First-principles data

orthorhombic HfSnO₄ (Cmmm), -0.75% biaxial strain in the (001) plane
functional: PET-OMat-S (machine-learned potential)
strain energy per atom: 1.444 meV atom⁻¹
mean in-plane normal stress in the tension-positive convention: -2.447 GPa

hexagonal MoCu₃ (P6̄m2)
functional: GGA-PBEsol
electronic density of states near the Fermi level (within about 0.2 eV): 0.639 states/eV per atom
Fermi velocity averaged over the Fermi surface: 5.200 10⁵ m/s

Nb2MoRu9 (P4/mmm), -4.5% biaxial strain in the (110) plane
functional: LDA
electronic density of states near the Fermi level (within about 0.4 eV): 0.984 states/eV per atom

rhombohedral ordered Sc₀.₇₅Ga₀.₂₅N (R3̄m), -3.6% biaxial strain in the (0001) plane, other dimensions held
functional: GGA-PBEsol
calculated E_g^dir: 1.198 eV

trigonal Ge₂SbGaS₅ (P3m1)
functional: rev-vdW-DF2
volume: 20.8 Å³ per atom

Hf4Ti2SiGeO16 (P-4m2)
functional: GGA-PBEsol
volume: 11.6 Å³ per atom

Al₄TeSe₂S, atomically thin sheet, +4% uniaxial strain in its plane, at right angles to a shortest lattice vector
functional: PBE0@PBE
calculated bandgap: 2.72 eV

Li2PdO2 (Immm)
functional: GGA-PBEsol
remark: without LO-TO splitting
highest Γ-point phonon frequency: 608 cm⁻¹

NaLaTe2 (R-3m)
functional: HSE06@PBE
calculated E_g^dir: 2.868 eV

TaTiSi2 (Cmmm)
functional: GGA-PBE
formation energy per atom: -0.38 eV per atom

Cd6HgTe7 (R3m)
functional: PBE+D3
calculated bandgap: 0.20 eV

HfTi3N4 (Cmmm), +0.75% shear strain between [100] and [010]
functional: LDA
electronic density of states near the Fermi level (within about 0.2 eV): 0.390 states/eV per atom
strain energy per atom: 0.276 meV atom⁻¹
shearing stress (τ): 1.215 GPa

Hf2CN (R-3m)
functional: SCAN
remark: doubtful: it includes the strain energy of another functional's geometry
formation energy per atom: -1.61 eV per atom

delta-MoN (P63mc), +1.6% biaxial strain in the (0001) plane
functional: r²SCAN
volume: 10.3 Å³ per atom
experiment: unstrained MoN (P63mc): volume = 10.01 Å³/atom (diffraction)

Li2CdSnS4 (Pmn21)
functional: GGA-PBE
hole effective mass (harmonic mean over directions): 0.796 m_0

Sn3PtS6Se2 (Cm), at 2 GPa
functional: GGA-PBEsol
calculated E_g^dir: 0.690 eV

orthorhombic ordered Sn₀.₂₅Si₀.₇₅C (Amm2), -0.8% uniaxial strain along [100]
functional: GFN1-xTB (tight binding)
lowest zone-center optical phonon frequency (negative if imaginary): 140.4 cm⁻¹

filled skutterudite GdFe₄As₁₂
functional: PBE+U
formation energy per atom: -0.36 eV per atom

tetragonal MgSn₂ZnO₄ (P4/nmm)
functional: r2SCAN+rVV10
volume: 14.4 Å³ per atom

rhombohedral GaB₄N₅ (R3m), +2% biaxial strain in the (10-10) plane
functional: PET-OMat-S (machine-learned potential)
strain energy per atom: 12.82 meV atom⁻¹
mean in-plane normal stress in the tension-positive convention: 14.11 GPa

orthorhombic Li₂SiO₃ (Cmc2₁)
functional: rigid-ion Morse (force field)
volume: 10.0 Å³ per atom
experiment: volume = 9.83 Å³/atom (298 K, diffraction)

tetragonal Zr₄Cr₂C₃N₃ (P4mm), spins alternating (100) planes
functional: LDA
remark: doubtful: it includes the strain energy of another functional's geometry
energy relative to the FM-initialized state: 10.50 meV per Cr atom

Cs2BaSnBr2Cl4 (I4/mmm)
functional: r²SCAN
hole effective mass (harmonic mean over directions): 0.614 m_0

orthorhombic W₂VN₃ (Immm)
functional: revPBE
remark: not the ground state
electronic density of states near the Fermi level (within about 0.2 eV): 0.630 states/eV per atom
spin polarization around the Fermi energy: 39.41 %
largest local magnetic moment (spin contribution): 1.667 μ_B

monoclinic ordered Sn₀.₂₅Ge₀.₇₅Te (C2/m), -1.2% uniaxial strain along [100]
functional: r²SCAN
maximum first-shell Ge–neighbour separation r_max: 3.080 Å
average lateral strain: 0.346 %

rhombohedral Ru₂PtNiAl₄ (R3̄m)
functional: LDA
volume: 12.7 Å³ per atom

tetragonal Cs₂Ge₂Cl₃I₃ (P4̄m2)
functional: GGA-PBE
remark: doubtful: it includes the strain energy of another functional's geometry
formation energy per atom: -1.12 eV per atom

orthorhombic Ti₂TaVO₈ (Cmm2)
functional: r²SCAN
magnetic moment per atom: 0.17 μB per atom

Cd3Zn3S5Se (P3m1), +1% uniaxial strain along [11-20]
functional: GGA-PBEsol
CBM effective mass: 0.12 m_0

cubic Rb₂SiF₆, +1% uniaxial strain along [001]
functional: HSE
calculated E_g^dir: 9.097 eV

orthorhombic Ti₃Al₅ (Pmmm), +3% biaxial strain in the (010) plane
functional: r²SCAN
electronic density of states near the Fermi level (within about 0.2 eV): 0.598 states/eV per atom

tetragonal Pb₃Zr₂SnO₉ (P4mm)
functional: GGA-PBEsol
hole effective mass (harmonic mean over directions): 0.778 m_0